1. ordered Cd0.875Zn0.125Te (F-43m, no. 216), (210) slab, outermost layer 2 Te (out of 3 Te), subsurface Cd3Zn, from the bulk band edges: r2SCAN+rVV10 electron affinity 4.7 eV
2. BaCu2SnSeS3 (P1, no. 1), (1-10) slab, outermost layer Cu, subsurface SeS, from the bulk band edges: HSE06 electron affinity 3.8 eV
3. YBi(AsO4)2 (I-4m2, no. 119), (100) slab, outermost layer 2 O, subsurface YBiAs2O4, from the bulk band edges: HSE06 electron affinity 3.2 eV
4. VP2O7 (Fdd2), (010) surface, ending in O over P, from the bulk band edges: r2SCAN+U electron affinity 5.6 eV
5. BaMgF4 (barium magnesium fluoride) (Cmcm, no. 63), (100) slab, outermost layer BaMgF4, subsurface BaMgF4, from the bulk band edges: r2SCAN electron affinity -0.9 eV
6. SrMnAsF (P4/nmm, no. 129), (101) slab, outermost layer Sr, subsurface MnF, from the bulk band edges: r2SCAN electron affinity 1.4 eV
7. Sr6YGa(BO3)6 (R-3, no. 148), (11-20) slab, outermost layer SrO, subsurface Sr, from the bulk band edges: HSE06 electron affinity -1.4 eV
8. ordered GaSb0.125As0.875 (F-43m, no. 216), (100) slab, outermost layer half a plane of Ga, subsurface SbAs3, from the bulk band edges: HSE06 electron affinity 3.9 eV
9. ilmenite nickel titanate (R-3, no. 148), (10-14) slab, outermost layer O, subsurface 2 O, from the bulk band edges: HSE06 electron affinity 3.5 eV
10. Bi2(SO4)3 (bismuth sulfate) (R-3, no. 148), (01-12) slab, outermost layer O, subsurface O, O, O and 2 S, from the bulk band edges: HSE06 electron affinity 2.7 eV
11. FeCrO3 (R-3, no. 148), (01-12) slab, outermost layer 2 O, subsurface Fe, from the bulk band edges: r2SCAN+U electron affinity 3.9 eV
12. Ca2CuZn2P3 (P6_3/mmc, no. 194), (0001) slab, outermost layer Zn, subsurface P, from the bulk band edges: HSE06 electron affinity 3.1 eV
13. SrTiO3 (strontium titanate) (Imma, no. 74), (101) slab, outermost layer O, subsurface Ti2O2, from the bulk band edges: r2SCAN electron affinity 4.3 eV; vs expt.: SrTiO3 (perovskite, Pm-3m): electron affinity 4.1 eV (single crystal)
14. BaP4Te2 (Pnma, no. 62), (100) slab, outermost layer Te, subsurface Ba, from the bulk band edges: r2SCAN+rVV10 electron affinity 3.5 eV
15. cinnabar-type HgSe (P3221), (11-20) surface, ending in Se over 2 Hg, from the bulk band edges: r2SCAN+rVV10 electron affinity 4.8 eV
16. Cu2CdGeSeS3 (Cm, no. 8), (010) slab, outermost layer CuS, subsurface CdGeSeS, from the bulk band edges: HSE06 electron affinity 4.7 eV
17. C5H3ClCuNS (P2_1/c, no. 14), (001) slab, outermost layer H, subsurface H, C (out of CH), C (out of CN), Cl (out of CSCl), C, C, CS (out of CSCl), N (out of CN), H (out of CH), Cu and H, from the bulk band edges: r2SCAN+rVV10 electron affinity 3.0 eV
18. Ag2AsPSe4 (P1, no. 1), (1-10) slab, outermost layer Se, subsurface P, Se and Ag, from the bulk band edges: HSE06 electron affinity 4.5 eV
19. TlTbSe2 (R-3m, no. 166), (0001) slab, outermost layer half a plane of Tl, subsurface Se, from the bulk band edges: r2SCAN+rVV10 (remark: 4f levels left out) electron affinity 2.3 eV
20. BaCuScSe3 (Cmcm, no. 63), (011) slab, outermost layer Cu, subsurface 2 Se, from the bulk band edges: HSE06 electron affinity 4.0 eV
21. SnSe5 (C2/m), (100) surface, ending in 2 Se over SnSe, from the bulk band edges: HSE06 electron affinity 5.3 eV
22. Y2(CO3)3 (yttrium carbonate) (I2_13, no. 199), (111) slab, outermost layer 3 O, subsurface 3 O, 3 O and 3 C, from the bulk band edges: r2SCAN electron affinity 1.7 eV
23. kesterite copper zinc germanium sulfide, (112) slab, outermost layer 3 S (out of 4 S), subsurface Cu2ZnGe, from the bulk band edges: HSE06 electron affinity 4.5 eV
24. Cu2MgSnTe4 (I-42m, no. 121), (001) slab, outermost layer half a plane of Cu, subsurface 2 Te, from the bulk band edges: r2SCAN+rVV10 electron affinity 4.4 eV
25. BiO2 (bismuth dioxide) (Pnna, no. 52), (010) slab, outermost layer half a plane of Bi, subsurface O, from the bulk band edges: HSE06 electron affinity 4.0 eV
26. Hg2CdSeS2 (Cmc2_1, no. 36), (110) slab, outermost layer HgCdSeS, subsurface HgCdSeS, from the bulk band edges: r2SCAN+rVV10 electron affinity 5.5 eV
27. α-strontium pyrophosphate, (011) slab, outermost layer Sr, subsurface O, from the bulk band edges: r2SCAN electron affinity -0.5 eV
28. PbZrO3 (lead zirconate) (I4/mcm, no. 140), (110) slab, outermost layer Pb2O2, subsurface O, from the bulk band edges: r2SCAN electron affinity 2.2 eV
29. Cu2ZnSiSeS3 (Cm, no. 8), (001) slab, outermost layer half a plane of Cu, subsurface Se, from the bulk band edges: r2SCAN electron affinity 3.1 eV
30. Y2Be2GeO7 (P-42_1m, no. 113), (101) slab, outermost layer Y, subsurface O, from the bulk band edges: r2SCAN electron affinity 1.4 eV
31. RbSbF6 (R-3), (10-11) surface, ending in half a plane of Rb over F, from the bulk band edges: HSE06 electron affinity 1.9 eV
32. Ho2Zn(SO4)2(TeO3)2 (P-1, no. 2), (001) slab, outermost layer half a plane of Zn, subsurface O, from the bulk band edges: HSE06 (remark: 4f levels left out) electron affinity 1.6 eV